First-principles data

- Ga4As3Sb (Amm2): vdW-DF-C09 E$_{f}$ -0.24 eV atom⁻¹
- fluorite-type PtSn$_{2}$ (#225): DFT-PBEsol (remark: without LO-TO splitting) highest-frequency Γ mode without LO–TO splitting 152 cm-1
- MnBi (#194), at p = 3 GPa: DFT-PBEsol volume change -4.232 %
- LuYSe₂F₂ (R3̄m, No. 166), -0.8% (0001) biaxial strain: DFT-PBE length of lattice vector a 4.005 Å, c lattice constant 26.84 Å, D$_{calc}$ 6.143 g/cm^3, mean nearest-neighbor separation 2.570 Å, d$_{min}$(F–first shell) 2.343 Å, longest F–X distance (X = first-shell neighbor) 2.434 Å
- W$_{3}$TaS$_{4}$Se$_{4}$ (#187): PBE+D3(BJ) D$_{calc}$ 8.609 g/cm^3, mean nearest-neighbor separation 2.486 Å, length of lattice vector a 3.252 Å, c lattice constant 24.77 Å, mean Ta-site bond distance (CN = 6) 2.456 Å
- ZrNCl, sheet, both in-plane lattice constants changed by +2.4%: CHGNet 0.3.0 (machine-learned potential) (remark: without LO-TO splitting) highest-frequency Γ mode without LO–TO splitting 429 cm-1
- IrRuGe$_{2}$ (#26): DFT-PBE theoretical band gap E$_{g}$ 0.00 eV
- alpha-BiFeO$_{3}$, at p = 3 GPa: DFT-PBE net magnetic moment μ 0.00 μB/atom; vs lab value: BiFeO3 (perovskite): saturation moment per atom 0.01 μB (in a saturating field, 5 K, weak ferromagnetism of canted antiferromagnet, epitaxial film, SQUID magnetometry)
- GaTe (R3m): GW (G0W0@PBEsol) theoretical direct band gap 1.190 eV; vs lab value: GaTe (P63/mmc): smallest direct gap 1.45 eV (film, optical transmission)
- HfOS (#198): r²SCAN+rVV10 electron effective mass m* 0.91 mₑ
- CsCl-type HfCo, at p = 12 GPa: DFT (LDA) (remark: not the ground state; doubtful) electronic DOS in a window of about ±0.2 eV centered on the Fermi energy 1.012 states/eV per atom, highest spin magnetic moment among all atomic sites 0.000 Bohr magnetons
- Al$_{4}$P$_{2}$AsBi (#25), at p = 1.5 GPa: DFT-PBE volume 23.6 Å³ per atom
- Pr$_{2}$V$_{9}$Rh$_{2}$Pd (#63): DFT-PBE E$_{f}$ -0.01 eV atom⁻¹
- BaFe$_{2}$SnO$_{6}$ (#123): PET-OMat-S (machine-learned potential) elastic tensor component C$_{44}$ 67.19 GPa, Poisson's ratio (Voigt–Reuss–Hill average) 0.335
- ordered VTa$_{0.5}$Nb$_{0.5}$O$_{4}$ (#71), +1.6% axial strain in the [001] direction: rSCAN net magnetic moment μ 0.33 μB/atom
- Ti3IrSi4 (Pm): r²SCAN+D3(BJ)-ATM volume 14.2 Å³ per atom
- Fe$_{3}$GaO$_{6}$ (#146), under biaxial strain of -1% in the (0001) plane: DFT-PBE length of lattice vector a 4.996 Å, c lattice constant 13.94 Å, D$_{calc}$ 5.509 g/cm^3, mean nearest-neighbor separation 1.929 Å, d$_{min}$(Fe–first shell) 1.916 Å, longest Fe–X distance (X = first-shell neighbor) 2.159 Å
- Hf2MoN3 (I4/mmm): MACE-MPA-0 (machine-learned potential) E$_{f}$ -1.32 eV atom⁻¹
- HfZrTaNb$_{2}$N$_{5}$ (#44): DFT-r2SCAN electronic DOS in a window of about ±0.2 eV centered on the Fermi energy 0.377 states/eV per atom
- CsMn$_{2}$P$_{2}$ (#139): PET-OMat-S (machine-learned potential) volume 21.7 Å³ per atom; vs lab value: volume 23.87 Å³/atom (diffraction)
- w-BN, -1% axial strain in the [0001] direction: DFT-PBEsol theoretical band gap E$_{g}$ 4.99 eV; vs lab value: unstrained BN (phase not stated): band gap 6.4 eV (300 K, indirect)
- Co2PdPt (P21/m): EAM (force field) bulk modulus B 219 GPa
- Ta2Nb4AsP5 (Imm2), +3% uniaxial strain along [001]: DFT-r2SCAN volume 16.4 Å³ per atom
- Mn6SnGeC2 (P4/mmm): DFT-PBE length of lattice vector a 3.847 Å, c lattice constant 7.699 Å, D$_{calc}$ 7.942 g/cm^3, mean nearest-neighbor separation 2.077 Å, d$_{min}$(Sn–first shell) 2.720 Å, longest Sn–X distance (X = first-shell neighbor) 2.789 Å